First-principles data

DFT (PBE) run on indium gallium zinc oxide (InGaZnO4) (R3m, #160) finished: calculated largest gap near EF = 1.268 eV, calculated energy separation between the highest filled and lowest empty states = 1.268 eV; vs lab value: InGaZnO4 (R-3m): band gap 3.27 eV (powder, optical gap)
SevenNet-l3i5 (machine-learned potential) run on HfMo (Cmmm, #65) finished: heat of formation = 0.03 eV per atom
DFT-LDA run on IrPtGeSi (P21/m), (010) surface, 7.2 Å film finished: electronic density of states near the Fermi level (within about 0.2 eV) = 0.466 states/eV per atom
DFT (PBEsol) run on (100)-oriented rutile germanium(IV) oxide surface, 11.1 Å film finished: electron affinity χ = 6.26 eV
DFT (PBE) run on BeF6Pd (R-3, #148), Pt-for-Pd substitution (PtPd), 1 in 4 (remark: doubtful) finished: energy of substitution = -0.60 eV
GFN1-xTB (tight binding) run on CGe4Si3 (P3m1, #156), neutral Si monovacancy (VSi) (site 1 of 3), 32-atom cell finished: electronic density of states near the Fermi level (within about 0.4 eV) = 0.205 states/eV per atom
LDA+U run on Li2NbO6Ta (R3, #146) finished: calculated largest gap near EF = 3.372 eV, calculated energy separation between the highest filled and lowest empty states = 3.372 eV
DFT (PBE) run on (10-10)-oriented N3Ta2W surface (P-62m, #189), 8.9 Å film (remark: doubtful: it includes the strain energy of another functional's geometry) finished: specific surface energy = 2.47 J/m2
PBE+U run on Mn5O8 (C2/m) finished: maximum local spin moment = 4.520 μ_B; vs lab value: ordered moment 3.8 μB (for Mn, 9 K, neutron powder diffraction)
r2SCAN meta-GGA run on (110)-oriented half-Heusler BiCoZr surface, 4.4 Å film finished: average nearest-neighbor distance = 2.405 Å, film thickness (nucleus to nucleus) = 2.864 Å, shortest interatomic distance = 2.240 Å
PBE+D3(BJ) run on (10-10)-oriented hexagonal zinc telluride surface (P6_3mc, #186), 3.7 Å film (remark: doubtful: it includes the strain energy of another functional's geometry) finished: specific surface energy = 0.37 J/m2; vs lab value: ZnTe (F-43m): surface energy 0.56 J/m² ((110) face, fracture energy, fracture experiments)
DFT (PBEsol) run on (100)-oriented GeLaSc surface (I4/mmm, #139), 8.6 Å film finished: vacuum work function = 3.00 eV
DFT (PBEsol) run on Al5Co2Cu2Ni (P4mm, #99) finished: lattice parameter a = 2.855 Å, c-axis lattice parameter = 14.73 Å
DFT (PBE) run on C4MoTa2W (Amm2, #38), neutral C monovacancy (VC) (next to 2 Mo, 3 Ta and 1 W), 24-atom cell finished: electronic density of states near the Fermi level (within about 0.4 eV) = 0.474 states/eV per atom
MACE-MPA-0 (machine-learned potential) run on RuCuAl4 (P4/mmm) finished: second-order elastic constant C44 = 53.57 GPa
SevenNet-0 (machine-learned potential) run on CuNi3Sn2 (P-6m2, #187) finished: mean atomic volume = 14.5 Å³/atom
MACE-MPA-0 (machine-learned potential) run on orthorhombic sodium metatantalate (Pnma, #62) finished: mean atomic volume = 12.2 Å³/atom; vs lab value: volume 12.54 Å³/atom (diffraction)
DFT (PBEsol) run on BGaInP3 (P3m1, #156) finished: θD from the mean sound velocity = 409.4 K
DFT-LDA run on InTl5Y2 (I4/mmm, #139), neutral In monovacancy (VIn), 32-atom cell, from the pure elements (remark: doubtful: it includes the strain energy of another functional's geometry) finished: defect formation enthalpy ΔHf = 1.16 eV
DFT (PBEsol) run on BaSi2 (P6/mmm), (11-20) surface, 6.1 Å film finished: average nearest-neighbor distance = 2.741 Å, film thickness (nucleus to nucleus) = 4.770 Å, shortest interatomic distance = 2.390 Å
DFT (PBEsol) run on AuCu3, slab model of the (111) surface, about 11 Å thick, with Pd for the outermost Cu finished: vacuum work function = 5.24 eV
HSE06@PBE run on (11-20)-oriented MgO2Zn surface (R-3m, #166), 9.0 Å film finished: E_vac − E_VBM = 6.21 eV
HSE06 hybrid DFT run on In3S2Sb3SeTe6, 2D slab (remark: doubtful) finished: E_vac − E_VBM = 5.99 eV
DFT (PBE) run on (100)-oriented AlAs5Ga4 surface (Imm2, #44), 6.0 Å film (remark: doubtful: it includes the strain energy of another functional's geometry) finished: specific surface energy = 0.63 J/m2
DFT (PBEsol) run on FeLiP (P4/nmm, #129), Mn-for-Fe substitution (MnFe), 1 in 8 finished: energy of substitution = 0.30 eV
DFT (PBE) run on SrCaTi2O6 (Fm-3m) finished: heat of formation = -3.12 eV per atom
r2SCAN meta-GGA run on ruthenia (RuO2) (Pa-3, #205) finished: electronic density of states near the Fermi level (within about 0.4 eV) = 0.466 states/eV per atom
DFT (PBE) run on magnesium monoxide (MgO), (001) slab, 8.4 Å film finished: electron affinity χ = 1.60 eV; vs lab value: MgO (Fm-3m): electron affinity 0.85 eV
DFT (PBE) run on AgAsFe (P4/nmm, #129) (remark: doubtful) finished: electronic density of states near the Fermi level (within about 0.2 eV) = 0.449 states/eV per atom
DFT-LDA run on MgTe3Zn2 (Imm2, #44), neutral Te monovacancy (VTe) (next to 2 Mg and 2 Zn), 30-atom cell finished: calculated largest gap near EF = 1.600 eV, calculated energy separation between the highest filled and lowest empty states = 1.600 eV
PBE+D3(BJ) run on S3SeW2 (P-6m2, #187), Cl-for-S substitution (ClS) (site 3 of 3), 1 in 18 finished: lattice parameter a = 3.183 Å, c-axis lattice parameter = 24.58 Å, average of the 3 shortest interatomic distances from the doping site = 2.510 Å, ΔV_atom/V_atom = -0.115 %
DFT (PBEsol) run on ScVSi2S2 (P4mm), Ti substituting for V, 1 in 4 (remark: doubtful: it includes the strain energy of another functional's geometry) finished: energy of substitution = -1.46 eV